DFT results

| Crystal | Space group | System | Functional | Remark | Result | lab value |
|---|---|---|---|---|---|---|
| Cu3PSe4 | Pmn21 | Pd substituting for Cu (site 1 of 2), 1 in 12 | r2SCAN+D3(BJ) | doubtful: it includes the strain energy of another functional's geometry | substitution energy E_sub 0.6 eV | - |
| RaSrCdSb2 (010) | Cmc21, no. 36 | 9.4 Å thick layer | HISS | doubtful: it includes the strain energy of another functional's geometry | specific surface energy 0.5 J m⁻² | - |
| CaCo2B2N (100) | I4/mmm, no. 139 | 6.9 Å thick layer | HSE12s | - | magnetic moment 0.6 μB/atom | - |
| 2H-germanium | - | - | Tersoff (force field) | - | average volume per atom 23 Å³/atom | Ge (Fd-3m): volume 22.63 Å³/atom (298 K, diffraction) |
| Sn2HgBi2 | P-1, no. 2 | - | GGA-PBEsol | - | DOS within ~0.2 eV of E_F 0.480 states/eV per atom | - |
| Ti3Cu4Si2 (10-10) | P-62m, no. 189 | 5.2 Å thick layer | HISS | - | work function 3.6 eV | - |
| U2N3 | P-3m1 | - | PBEsol+SOC | - | DOS within ~0.4 eV of E_F 1.296 states/eV per atom; maximum local spin moment 1.188 Bohr magnetons; largest orbital moment magnitude on any atom 1.212 Bohr magnetons | - |
| TaNbIn | I4mm | Sn substituting for In, 1 in 9 | mBEEF | doubtful: it includes the strain energy of another functional's geometry | substitution energy E_sub -0.6 eV | - |
| Ga4NP2As | P-4m2 | S substituting for P, 1 in 8 | vdW-DF-cx | doubtful: it includes the strain energy of another functional's geometry | substitution energy E_sub -0.5 eV | - |
| Ta4W3 | I4/mmm | neutral W-on-Ta antisite (next to 9 Ta and 5 W), 35-atom cell, W-rich | HSE | doubtful: it includes the strain energy of another functional's geometry | ΔE_f -0.2 eV | - |
| MgSnGe2O6 | R3, no. 146 | two-dimensional structure, 2-layer slab | r2SCAN+rVV10 | - | cleavage energy 0.2 J m⁻² | - |
| SrIr2O6 | P-31m, no. 162 | - | r²SCAN | - | DOS within ~0.4 eV of E_F 0.583 states/eV per atom; spin polarization near the Fermi level 10.30 %; maximum local spin moment 0.598 Bohr magnetons | - |
| AgCu (001) | Cmmm, no. 65 | 4.1 Å thick layer | LDA | doubtful: it includes the strain energy of another functional's geometry | specific surface energy 1.9 J m⁻² | - |
| TaTiPtAl3 | P63mc, no. 186 | - | r²SCAN | - | formation energy from the elements -0.7 eV per atom | - |
| Y3FeAl3Sn2 | P-62m | - | PET-OMat-S (machine-learned potential) | - | average volume per atom 22 Å³/atom | - |
| AgTlO2 (11-20) | R-3m, no. 166 | 5.1 Å thick layer | r²SCAN | - | specific surface energy 0.6 J m⁻² | - |